Simulation summary

Compound & Space group & Case & Functional & Remark & Result & observed \\
\hline
Cu4Al & P213 & +1% biaxial strain in the (001) plane & PET-OMat-S (machine-learned potential) & - & strain energy per atom 1.116 meV per atom; mean in-plane normal stress in the tension-positive convention 1.380 GPa & - \\
Hf₂Ti₂MoIr₃ & I4̄m2, tetragonal & +1% (001) biaxial strain, out-of-plane dimension fixed & r2SCAN meta-GGA & doubtful & strain energy per atom 4.690 meV per atom & - \\
CuBiTe₃ & Cmc2₁, orthorhombic & - & DFT-LDA & - & formation energy 0.0 eV/atom & - \\
O1-NiO2 & P-3m1 & -1.5% uniaxial strain along [0001] & r2SCAN+D3(BJ) & - & strain energy per atom 0.281 meV per atom; applied uniaxial stress (σ > 0 for tension) -0.636 GPa & - \\
Mn₃AlB₄ & Pmmm, orthorhombic & - & SevenNet-l3i5 (machine-learned potential) & doubtful: it relaxed to a cell whose proportions differ from the given one's by over 8% & polycrystalline shear modulus in the Voigt-Reuss-Hill approximation 89.37 GPa; polycrystalline Young's modulus (Hill) 236.9 GPa; ν_VRH 0.325; polycrystalline longitudinal sound velocity 7.795 km/s; isotropic aggregate V_S 3.968 km/s; elastic-constant Debye temperature T_D 646.3 K & - \\
RbK₄CuBi₂ & R3̄m, rhombohedral & - & M06-HF & - & calculated minimum direct band gap 4.871 eV & - \\
CuPbH6 & R-3m & - & PET-OMat-S (machine-learned potential) & - & polycrystalline shear modulus in the Voigt-Reuss-Hill approximation 10.74 GPa; polycrystalline Young's modulus (Hill) 29.30 GPa; c11 54.34 GPa; c12 32.06 GPa; c13 21.90 GPa; c33 61.54 GPa & - \\
Mo₃Co₂Cu₃ & R32, rhombohedral & in the Mo₃Rh₂Cu₃ lattice & DFT-LDA & - & N(E) within ~0.2 eV of E_F 0.985 states/eV per atom; spin polarization ratio near the Fermi energy -0.44 %; largest on-site spin moment 0.173 Bohr magnetons & - \\
HfMoS₂Te₂ & P3m1, trigonal & - & MS-PBEl & doubtful: the average over energy may be far from the value at the Fermi level itself, and can even change the other way & N(E) within ~0.2 eV of E_F 0.385 states/eV per atom & - \\
CeSn & P6₃/mmc, hexagonal & - & HSE03 & - & calculated E_gap 0.0 eV & - \\
C6F6 & P21/c & - & r2SCAN+D4 & - & cell volume per atom 12 A^3/atom & C6F6 (I41/a): volume 12.62 Å³/atom (125 K, diffraction) \\
Pb₂TiO₄ & I4/mmm, tetragonal & P = 12 GPa & RS-DDH & - & calculated E_gap 2.1 eV & - \\
V₁₀Ru & C2/m, monoclinic & ε_biax = +1% in the (001) plane & PET-OMat-S (machine-learned potential) & - & cell volume per atom 13 A^3/atom & - \\
CaAgAsS₄ & I4̄, tetragonal & - & SevenNet-0 (machine-learned potential) & - & formation energy -0.6 eV/atom & - \\
ordered In₀.₅Ga₀.₅S₀.₅Se₀.₅ & P6₃mc, hexagonal & - & rev-vdW-DF2 & - & cell volume per atom 26 A^3/atom & - \\
ordered In₀.₅Al₀.₅Sb & P3m1, trigonal & - & PET-OMat-S (machine-learned potential) & - & formation energy -0.1 eV/atom & - \\